First-principles data

Formula; Symmetry; Case; measured; Functional; Remark; Result
rhombohedral LaH2Cl; R-3m, No. 166; -; -; r2SCAN+D4; -; average volume per atom 17.4 Å³/atom
tetragonal Rb2PBr5(100) slab; I4mm, No. 107; 11.6 Å film; -; WC; -; electron affinity 3.27 eV
orthorhombic Mn3Ga2Al(010) slab; Cmmm, No. 65; 11.4 Å film; -; PBEsol+DMFT; -; "largest screened d-shell local moment in the paramagnetic phase 3.479 μB; instantaneous d-shell moment (maximum over sites) 3.631 μB"
rhombohedral Cs3AlGa2Bi3H3; R3, No. 146; -; -; HLE17; -; computed band-gap energy 0.25 eV
tetragonal Mo4Cr3; I4/mmm, No. 139; -; -; hybrid DFT (HSE06); doubtful: it includes the strain energy of another functional's geometry; formation energy 0.54 eV per atom
hexagonal CaVB4; P6/mmm, No. 191; -; -; vdW-DF-cx; doubtful: it includes the strain energy of another functional's geometry; formation energy -0.54 eV per atom
L21 ZrAu2In; -; neutral In-site vacancy (V_In), 32-atom cell; -; DFT (r2SCAN); -; mean density of states in a window of roughly ±0.4 eV centred on EF 0.337 states/eV per atom
hexagonal Nb2CrFe3(10-10) slab; P63/mmc, No. 194; 8.3 Å film; -; DFT (PBEsol); -; computed band-gap energy 0.00 eV
Cd2SnO4; C2/m; neutral Cd-on-Sn antisite, 28-atom cell; -; MGGAC; -; "net spin magnetisation per cell 2 μB; largest single-site spin moment (m_max) 0.258 μB"
PtAg3; Pm-3m; Bi substituting for Ag, 1 in 24; -; hybrid DFT (HSE06); -; energy of substitution -0.40 eV
cubic ZrTiMoPd; F-43m, No. 216; neutral Ti-site vacancy (V_Ti), 32-atom cell; -; rev-vdW-DF2; -; mean density of states in a window of roughly ±0.4 eV centred on EF 0.737 states/eV per atom
HfSe3; P21/m; Pt substituting for Se (site 1 of 3), 1 in 24; undoped HfSe3 (ZrSe3 type, P21/m): optical gap = 1.02 eV (diffuse reflectance spectroscopy); DFT (r2SCAN); -; "computed largest eigenvalue gap in the neighborhood of the Fermi level 0.483 eV; computed HOMO-LUMO energy gap ΔEHL 0.483 eV"
tetragonal Ti2NbZn; P4/mmm, No. 123; neutral antisite Zn on the Ti sublattice (Zn_Ti), 32-atom cell, from the pure elements; -; DFT (PBEsol); -; defect formation enthalpy ΔHf 0.24 eV
Fe2Pt9Au; P4/mmm; Al substituting for Pt (site 3 of 4), 1 in 36; -; DFT (r2SCAN); -; "unit-cell parameter a 3.920 Å; cell parameter along the c axis 11.73 Å; ⟨dNN⟩ (dopant site, 12-fold coordination) 2.713 Å; per-atom volume change ΔV/V0 -0.190 %"
RbCaF3; P4/mbm; -; RbCaF3 (Pm-3m): band gap = 10.9 eV; GW (G0W0 from PBEsol); -; computed direct gap Eg,dir 10.02 eV
monoclinic Hf4S2Se5Te; Pm, No. 6; -; -; HSE06+D3(BJ); -; "computed largest eigenvalue gap in the neighborhood of the Fermi level 0.235 eV; computed HOMO-LUMO energy gap ΔEHL 0.235 eV"
AgCu6Ge; Amm2; -; -; DFT (PBEsol); -; average volume per atom 12.5 Å³/atom
orthorhombic Al4P2AsSb; Amm2, No. 38; Te-for-As substitution (Te_As), 1 in 6; -; DFT (LDA); doubtful: it includes the strain energy of another functional's geometry; energy of substitution 0.79 eV
rhombohedral KTlCl2; R3m, No. 160; Ba-for-K substitution (Ba_K), 1 in 7; -; DFT (r2SCAN); -; "net spin magnetisation per cell 1 μB; largest single-site spin moment (m_max) 0.129 μB"
hexagonal Sc2TeSe(11-20) slab; P-6m2, No. 187; 9.7 Å film; -; DFT (PBEsol); -; surface energy σ 0.89 J/m^2
LaCuO3; R-3c; -; a = 5.499, c = 13.217 Å (diffraction); DFT (r2SCAN); -; "unit-cell parameter a 5.496 Å; cell parameter along the c axis 13.16 Å"
hexagonal KZnP(11-20) slab; P63/mmc, No. 194; 8.1 Å film; -; hybrid DFT (HSE06); -; "average nearest-neighbor distance 2.567 Å; geometric slab thickness excluding atomic radii 6.915 Å; minimum atomic pair distance r_min 2.199 Å"
tetragonal CuBO2; I-42d, No. 122; -; -; DFT (LDA); -; computed band-gap energy 0.82 eV
hexagonal KScO2(11-20) slab; P63/mmc, No. 194; 8.0 Å film; -; DFT (LDA); -; computed direct gap Eg,dir 2.345 eV